First-principles data

Compound	Space group	Case	observed	Functional	Average volume per atom [Å3/atom]
In2PAs	R3m	-	-	r²SCAN	27.1
In2GaBAs4	I-4	-	-	GGA-PBEsol	22.4
BaSrHf2O6	P4/mmm	-	-	GGA-PBE	14.4
HfCoNiSi2	I-4m2	-	-	PET-OMat-S (machine-learned potential)	13.4
Ta2Nb3N5	P-6m2	-1.5% equibiaxial strain in (0001)	-	GGA-PBE	10.7
GeO2	P6222	at 6 GPa	GeO2 (P42/mnm) at ambient pressure: volume = 9.26 Å³/atom (diffraction)	DFT-LDA	14.9
InSbNi2O6	R3	+2% equibiaxial strain in (0001)	-	MACE-MPA-0 (machine-learned potential)	11.7
HfZr2CrF12	R-3m	-	-	PET-OMat-S (machine-learned potential)	18.4